First-principles data

| Compound | Space group | System | experiment | Theory | Remark | Result |
|---|---|---|---|---|---|---|
| UMo13P9 | P-6m2, hexagonal | - | - | r2SCAN | the magnetic order is undecided | maximum atomic magnetic moment μ_max 1.92 μ_B; μ_0M_s 0.07 T; magnitude of the spin polarization at the Fermi level 11 % |
| Cs2ZnPdCl6 | Fm-3m, cubic | - | - | r2SCAN | - | crystal density 4.20 g/cc; E_hull (compound itself excluded from the hull) 77 meV atom⁻¹; cohesive energy 2.99 eV atom⁻¹ |
| RbBiO2 | C2/c, monoclinic | - | - | r2SCAN+rVV10 | - | crystal density 6.62 g/cc; cohesive energy 3.78 eV atom⁻¹ |
| NbV6Ge4As2 | P6/mmm | - | - | r2SCAN | - | volume per atom 14.8 A^3/atom |
| CsCaCl3 | P63/mmc | - | - | r2SCAN | - | magnetization M 0.00 μ_B/atom |
| brownmillerite Sr2In2O5 | Ima2, orthorhombic | - | volume 15.46 Å³/atom (diffraction) | r2SCAN | - | volume per atom 15.6 A^3/atom |
| CuCrF6 | R-3, rhombohedral | - | - | r2SCAN | - | maximum atomic magnetic moment μ_max 2.04 μ_B; μ_0M_s 0.13 T |
| Lu4Rh7Ge6 | Im-3m, cubic | - | - | r2SCAN | - | crystal density 10.95 g/cc; E_hull (compound itself excluded from the hull) -75 meV atom⁻¹; cohesive energy 5.63 eV atom⁻¹; N(E_F) 0.44 per eV per atom |
| SrSi6N8 | Imm2 | - | band gap 3.6 eV (powder, diffuse reflectance edge) | r2SCAN | - | calculated energy gap 3.71 eV |
| double perovskite K2NaAlH6 | - | gap: HSE06, wavelength: 589, thickness: 500 | - | r2SCAN | - | calculated Kane energy E_P of the lowest direct interband transition 0.00 eV |
| Li4ScOsO6 | C2/m, monoclinic | - | - | r2SCAN | - | magnetization M 0.00 μ_B/atom |
| K3AgS2 | Ibam, orthorhombic | - | - | r2SCAN | - | formation energy per atom -1.02 eV atom⁻¹ |
| Ag6V2O7 | R-3 | - | - | r2SCAN+rVV10 | - | volume per atom 14.9 A^3/atom |
| TaCl4 | C2/m, monoclinic | - | - | G₀W₀@HSE06 | - | minimum direct G0W0 band gap (HSE06 starting point) 3.27 eV; excess of the smallest direct quasiparticle bandgap over the fundamental one in one-shot GW from HSE06 0.01 eV |
| Li6Co3I14 | P-1, triclinic | - | - | r2SCAN+rVV10 | - | calculated energy gap 0.95 eV |
| Sc2TiZnN | P4/mmm, tetragonal | - | - | r2SCAN | - | volume per atom 15.7 A^3/atom |
| Fe2NiP | I-4, tetragonal | - | - | r2SCAN | - | crystal density 7.42 g/cc; E_hull (compound itself excluded from the hull) 26 meV atom⁻¹; cohesive energy 4.65 eV atom⁻¹; N(E_F) 0.50 per eV per atom |
| LiMoO2 | F-43m | - | - | HSEsol | - | calculated smallest direct gap 3.02 eV; crystal density 6.40 g/cc; E_hull (compound itself excluded from the hull) 47 meV atom⁻¹ |
| double perovskite Cs2AgCrBr6 | - | - | - | r2SCAN+rVV10 | - | crystal density 4.94 g/cc; E_hull (compound itself excluded from the hull) 5 meV atom⁻¹; cohesive energy 3.12 eV atom⁻¹ |
| Ba3U4O13 | I4/mmm, tetragonal | - | - | r2SCAN | - | formation energy per atom -3.40 eV atom⁻¹ |
| CuCr5S8 | I-4m2 | - | - | r2SCAN linear response | - | energy width of the spin-wave dispersion from a linear-response (LR) calculation 189 meV; paramagnetic Curie temperature θ_p from linear-response theory 574 K; mean-field T_C from linear-response exchange parameters 644 K |
| Ca12SbCl27 | R-3, rhombohedral | - | - | r2SCAN+rVV10 | - | formation energy per atom -2.55 eV atom⁻¹ |
| Fe(IO3)3 | R-3 | - | - | r2SCAN+rVV10 | - | formation energy per atom -0.60 eV atom⁻¹ |
| Y2UTe6 | Immm, orthorhombic | - | - | PBE | - | crystal density 6.88 g/cc; E_hull (compound itself excluded from the hull) 125 meV atom⁻¹; cohesive energy 4.16 eV atom⁻¹; N(E_F) 0.31 per eV per atom |
| HoB4 | P4/mbm, tetragonal | - | density 6.87 g/cm³ (X-ray lattice parameters) | PBE | - | crystal density 6.88 g/cc; E_hull (compound itself excluded from the hull) -121 meV atom⁻¹; N(E_F) 0.10 per eV per atom |
| CuCd(OH)4 | P2_1, monoclinic | - | - | r2SCAN+D4 | - | formation energy per atom -1.02 eV atom⁻¹ |
| Ra3Sr2Fe3O12 | R3, rhombohedral | - | - | r2SCAN+U | - | calculated smallest direct gap 1.25 eV |
| AlB2-type WB2 | - | - | - | r2SCAN | - | magnetization M 0.00 μ_B/atom |
| SbNH3Cl5 | P1, triclinic | - | - | r2SCAN+D4 | - | magnetization M 0.00 μ_B/atom |
| Lu2VMoO7 | Imma | - | - | r2SCAN+U | - | volume per atom 11.6 A^3/atom |
| nitratine (NaNO3) | R-3c, rhombohedral | - | formation enthalpy -466.68 kJ/mol (298 K) | PBE | - | formation energy per atom -0.95 eV atom⁻¹ |
| GaAlTe2 | P6_3mc, hexagonal | - | - | r2SCAN+D4 | - | formation energy per atom -0.44 eV atom⁻¹ |